Calculated properties

[HSE06] SiWO5 (I4mm), at 9 GPa: calculated energy gap = 3.19 eV
[HSE06@PBE] ditantalum pentoxide (#65), -1.5% biaxial strain parallel to (010): calculated energy gap = 4.13 eV; vs lab value: unstrained Ta2O5 (Amm2): band gap = 4.0 eV (powder, diffuse reflectance)
[GFN1-xTB (tight binding)] MoSSe (#186), +0.8% uniaxial deformation along [1-100] (remark: doubtful: it relaxed to a cell whose proportions differ from the given one's by over 8%; without LO-TO splitting): highest optical phonon frequency at Γ = 364 1/cm; vs lab value: MoSSe (Janus 2H-type monolayer, P3m1): highest zone-centre phonon = 444 cm⁻¹ (monolayer, 10 K, Raman)
[r²SCAN] Ga7P2As5 (#160), at the lattice parameters of In7P2As5: mean NN distance = 2.596 Å, Ga-site bond length averaged over the 4 nearest neighbours = 2.620 Å
[PBEsol] gallium aluminum nitride (GaAlN2) (#156), +1% biaxial strain parallel to (0001): strain component in the direction normal to (0001) = -0.519 %
[PBE] barium lead tin oxide (BaPbSn2O6) (#38): volume = 14.5 Å³ per atom
[LDA] beta-TaNO, +0.75% uniaxial deformation along [100]: strain-induced change in total energy = 0.547 meV atom⁻¹, stress along the uniaxial loading direction (positive for tension) = 2.530 GPa
[PBE+D3(BJ)] hafnium titanium iodide (HfTiI8) (#3), +1% uniaxial deformation along [010]: lattice parameter a = 6.884 Å, unit-cell parameter b = 8.322 Å, lattice parameter c = 7.036 Å, density ρ = 5.375 g/cm^3, mean NN distance = 2.712 Å, shortest bond length from I to its first coordination sphere = 2.583 Å
[PBE] AgAuCu3Al5 (Cm): volume = 15.6 Å³ per atom
[PET-OMAD-S (machine-learned potential)] NbMoRu2 intermetallic (#123), +1.5% biaxial strain in (100), no Poisson relaxation: lowest optical phonon frequency at Γ (imaginary shown as negative) = 85.20 1/cm
[optB88-vdW] Sn3Ge4Si3 (Cm), +1.6% biaxial strain in the (100) plane, other dimensions held: calculated energy gap = 0.00 eV
[PBE] CdO (Fm-3m): bulk modulus K = 127 GPa; vs lab value: bulk modulus = 140 GPa